Calculated properties

We ran DFT (PBE) on Sn₂HgSeTe₂ in P3̄m1, #164 (-1.5% biaxial strain in the (0001) plane) and found that its lattice strain Δd/d_0 of the (0001) planes is 2.108 %.

When carborundum in Pmm2, #25 (+2.4% biaxial strain in the (010) plane) is calculated with SevenNet-0 (machine-learned potential), the energy difference ΔE with respect to the unstrained lattice is 9.551 meV/atom and the direction-averaged in-plane stress σ_ip (positive for tension) is 5.844 GPa.

When LaZnTl in P6₃/mmc, #194 is calculated with DFT (PBE), the cell volume per atom is 26.8 Å^3/atom.

We ran DFT (LDA) on BaSrZr₂O₆ in Amm2, #38 (-1.5% biaxial strain in the (001) plane, other dimensions held) (remark: doubtful) and found that its energy difference ΔE with respect to the unstrained lattice is 8.637 meV/atom.

We ran PBE+D3(BJ) on BiSb₃SeTe₅ in R3m, #160 (+3% uniaxial strain along [1-100]) and found that its unit-cell parameter a is 4.349 Å, its c-axis length is 58.46 Å, its volumetric mass density is 6.846 g cm⁻³, its avg. NN distance r_NN is 3.012 Å, its shortest bond length from Sb to its first coordination sphere is 2.843 Å and its longest Sb–X distance (X = first-shell neighbor) is 3.194 Å.

We ran DFT (r2SCAN) on La₂TiN₂S₂ in P6̄m2, #187 and found that its formation energy from the elements is -1.47 eV atom⁻¹.

We ran DFT (PBEsol) on ZnAsS in Pnma, #62 and found that its formation energy from the elements is -0.27 eV atom⁻¹.

When ordered PtGe₀.₅Si₀.₅ in P2₁/m, #11 (-1.5% biaxial strain in the (010) plane) is calculated with MS2, the average DOS within approximately ±0.2 eV of the Fermi level is 0.238 states/eV per atom.

When tritin tetranitride in I4̄3d, #220 is calculated with DFT (r2SCAN), the cell volume per atom is 14.9 Å^3/atom.

When a sheet of diantimony trisulfide (+4.8% uniaxial strain along a shortest lattice vector) is calculated with HSE06@PBE, the E_vac − E_CBM is 5.23 eV.

We ran optB88-vdW on Hf₂CN in Pmmm, #47 and found that its average DOS within approximately ±0.4 eV of the Fermi level is 0.221 states/eV per atom.

When C49 hafnium disilicide in Cmcm, #63 is calculated with MACE-MPA-0 (machine-learned potential), the formation energy from the elements is -0.59 eV atom⁻¹.

When Cd₅MgS₃Se₃ in P3m1, #156 is calculated with DFT (r2SCAN), the cell volume per atom is 26.6 Å^3/atom.

When cubic strontium zirconium trioxide is calculated with DFT (r2SCAN), the bulk modulus B is 167 GPa. Experimentally, SrZrO3 (Pnma) has a bulk modulus of 157 GPa (powder, quoted from McKnight et al. and Knight and Bull).

We ran DFT (r2SCAN) on rhombohedral perovskite BiAlO₃ (remark: doubtful) and found that its shortest bond length from Bi to its first coordination sphere is 2.305 Å and its longest Bi–X distance (X = first-shell neighbor) is 2.522 Å.

When ordered Si₀.₂₅Ge₁.₇₅Mo in Pm, #6 (+0.5% biaxial strain in the (001) plane) is calculated with PET-OMAD-S (machine-learned potential), the cell volume per atom is 15.4 Å^3/atom.